Ga2AlN3 (I-4m2), at 2.5 GPa
functional: PBEsol
remark: without LO-TO splitting
top zone-centre optical mode: 744 cm⁻¹

kesterite ZnAg2SiS4, +1.6% uniaxial strain along [110], other dimensions held
functional: HISS
remark: without LO-TO splitting
top zone-centre optical mode: 517 cm⁻¹

Ti4PtLi (P4/mmm)
functional: r2SCAN
remark: without LO-TO splitting
top zone-centre optical mode: 389 cm⁻¹

InRbO2 (R3m)
functional: PBEsol
remark: without LO-TO splitting
top zone-centre optical mode: 462 cm⁻¹

FeTiO3 (Amm2)
functional: SevenNet-0 (machine-learned potential)
remark: without LO-TO splitting
top zone-centre optical mode: 552 cm⁻¹
experiment: FeTiO3 (ilmenite, R-3): highest zone-centre phonon = 681.7 cm⁻¹ (300 K, Raman spectroscopy)

CdK2Br2Cl2 (C2/m), -0.75% biaxial strain in the (001) plane
functional: PET-OMAD-S (machine-learned potential)
remark: without LO-TO splitting
top zone-centre optical mode: 225 cm⁻¹

BaVNiP2 (I-4m2), +1.6% biaxial strain in the (110) plane
functional: SevenNet-0 (machine-learned potential)
remark: without LO-TO splitting
top zone-centre optical mode: 315 cm⁻¹

InB3N2Sb2 (P-4m2)
functional: HSE06
remark: without LO-TO splitting
top zone-centre optical mode: 734 cm⁻¹

davemaoite (monocalcium silicate) (Pm-3m)
functional: HSE06
remark: without LO-TO splitting
top zone-centre optical mode: 741 cm⁻¹

C11b AlCr2, -0.8% biaxial strain in the (110) plane
functional: HISS
remark: without LO-TO splitting
top zone-centre optical mode: 465 cm⁻¹

Zn3HfMg2 (P4/mmm)
functional: HSE06
remark: without LO-TO splitting
top zone-centre optical mode: 230 cm⁻¹

manganese fluorotitanate (MnTiF6) (Fm-3m)
functional: PBEsol
remark: without LO-TO splitting
top zone-centre optical mode: 616 cm⁻¹

Ca4N2HCl (R-3m)
functional: PBE0
remark: without LO-TO splitting
top zone-centre optical mode: 830 cm⁻¹

cadmium carbodiimide (CdCN2) (R-3m), -1% biaxial strain in the (0001) plane
functional: PBEsol
remark: without LO-TO splitting
top zone-centre optical mode: 2027 cm⁻¹

ordered Hf0.5Zr0.5Al (Amm2)
functional: PBEsol
remark: without LO-TO splitting
top zone-centre optical mode: 398 cm⁻¹

HfS (P63/mmc)
functional: PET-OMat-S (machine-learned potential)
remark: without LO-TO splitting
top zone-centre optical mode: 322 cm⁻¹

PdZr2Sb3 (P-4m2)
functional: PET-MAD-S 1.6 (machine-learned potential)
remark: without LO-TO splitting
top zone-centre optical mode: 187 cm⁻¹

AgNa2AsTe4 (I-4)
functional: MACE-MPA-0 (machine-learned potential)
remark: without LO-TO splitting
top zone-centre optical mode: 195 cm⁻¹

ordered ZnS0.8Te0.2 (P3m1), -2% uniaxial strain along [1-100]
functional: PBEsol
remark: without LO-TO splitting
top zone-centre optical mode: 338 cm⁻¹

carborundum (SiC) (Cm), at 3 GPa
functional: GFN1-xTB (tight binding)
remark: without LO-TO splitting
top zone-centre optical mode: 1028 cm⁻¹
experiment: SiC (3-layer polytype, F-43m) at ambient pressure: highest zone-centre phonon = 795 cm⁻¹ (Raman)

GaW2C (R3m), -1.2% biaxial strain in the (0001) plane
functional: HSE06
remark: without LO-TO splitting
top zone-centre optical mode: 717 cm⁻¹

InGaAl2N4 (C2/m), at 4 GPa
functional: r2SCAN
remark: without LO-TO splitting
top zone-centre optical mode: 723 cm⁻¹

K2RbTlI4 (P2/m)
functional: PET-OMat-S (machine-learned potential)
remark: without LO-TO splitting
top zone-centre optical mode: 106 cm⁻¹

Sn2LiNaBr6 (R3), on the lattice of NaLiSn2Cl6
functional: PBEsol
remark: without LO-TO splitting
top zone-centre optical mode: 301 cm⁻¹